DFT results

Task: estimate the r²SCAN result for Cs2LiTlCl6 (space group Fm-3m, No. 225).
Answer: cell volume per atom 28.3 Å³ per atom

Q: What does GGA-PBEsol give for WMo2Al (space group Ama2, No. 40)?
A: The cell volume per atom is 15.0 Å³ per atom.

Experiment gives unstrained K2HgSnSe4 (I-42m) a volume of 28.27 Å³/atom (diffraction).
Task: estimate the r²SCAN result for K2HgSnSe4 (space group I-42m, No. 121) ((001) plane strained biaxially by +1.5%).
Answer: cell volume per atom 29.8 Å³ per atom

Task: estimate the HSE06 result for Cd2HgO3 (space group R-3m, No. 166).
Answer: cell volume per atom 15.2 Å³ per atom

Task: estimate the r2SCAN+D3(BJ)-ATM result for Mg2CdZnO4 (space group P-42m, No. 111).
Answer: cell volume per atom 12.7 Å³ per atom

Experiment gives ZnTe (F-43m) a volume of 28.08 Å³/atom (diffraction).
Q: What does PET-OMat-S (machine-learned potential) give for sphalerite ZnTe?
A: The cell volume per atom is 29.5 Å³ per atom.

As measured, MoTe2 (P63/mmc) has a volume of 24.96 Å³/atom (diffraction).
Q: What does rVV10 give for 2H-MoTe2 (space group P63/mmc, No. 194)?
A: The cell volume per atom is 26.6 Å³ per atom.

Task: estimate the r2SCAN+D3(BJ)-ATM result for WPt2 (space group Immm).
Answer: cell volume per atom 15.1 Å³ per atom

Task: estimate the HISS result for Pd5In (space group P-62m, No. 189).
Answer: cell volume per atom 15.6 Å³ per atom

Q: What does HSE06 give for Cd2Zn3STe4 (space group R3m)?
A: The cell volume per atom is 29.5 Å³ per atom.

Experimentally, Cs2NaAlF6 (R-3m) has a volume of 16.42 Å³/atom (diffraction).
Q: What does GGA-PBEsol give for Cs2NaAlF6 (space group Fm-3m, No. 225)?
A: The cell volume per atom is 15.8 Å³ per atom.

When unstrained ZnSnAs2 (I-42d) is measured, the volume is 25.04 Å³/atom (diffraction).
Q: What does r²SCAN give for chalcopyrite ZnSnAs2 (space group I-42d, No. 122) (-0.8% axial strain in the [001] direction)?
A: The cell volume per atom is 25.2 Å³ per atom.

Task: estimate the vdW-DF3-opt1 result for Ba2CuAu (space group P63/mmc) (+1.5% uniaxial strain along [1-100]).
Answer: cell volume per atom 36.0 Å³ per atom

Q: What does vdW-DF-cx give for TiPdAu (space group I4mm, No. 107)?
A: The cell volume per atom is 15.7 Å³ per atom.

Task: estimate the GGA-PBEsol result for MgGeN2 (space group R-3m).
Answer: cell volume per atom 9.5 Å³ per atom

Experimentally, CoB (Pnma) has a volume of 7.86 Å³/atom (diffraction).
Q: What does TPSS give for CoB (space group Pnma, No. 62)?
A: The cell volume per atom is 7.6 Å³ per atom.

Task: estimate the r2SCAN+D4 result for MgGa2O4 (space group Cmcm, No. 63).
Answer: cell volume per atom 9.3 Å³ per atom

Q: What does AM05 give for YAlB (space group Cmcm, No. 63)?
A: The cell volume per atom is 17.0 Å³ per atom.

In experiments on TiAl2 (Cmmm), the volume is 16.09 Å³/atom (diffraction).
Q: What does r²SCAN give for TiAl2 (space group Cmmm)?
A: The cell volume per atom is 15.7 Å³ per atom.

Q: What does Stillinger-Weber (force field) give for Cd5ZnSSe5 (space group R3, No. 146)?
A: The cell volume per atom is 26.3 Å³ per atom.

Task: estimate the r2SCAN-L result for CaAu5 (space group F-43m, No. 216).
Answer: cell volume per atom 20.3 Å³ per atom

In experiments on SnSe (Fm-3m), the volume is 27.27 Å³/atom (diffraction).
Q: What does LDA give for SnSe (space group P63mc, No. 186)?
A: The cell volume per atom is 26.8 Å³ per atom.

Q: What does PET-MAD-S 1.6 (machine-learned potential) give for ScInAl2N4 (space group P-4m2) (-1.2% biaxial strain in the (100) plane)?
A: The cell volume per atom is 12.4 Å³ per atom.

Q: What does r²SCAN give for In2Ge2ScGaSe6 (space group C2, No. 5)?
A: The cell volume per atom is 24.3 Å³ per atom.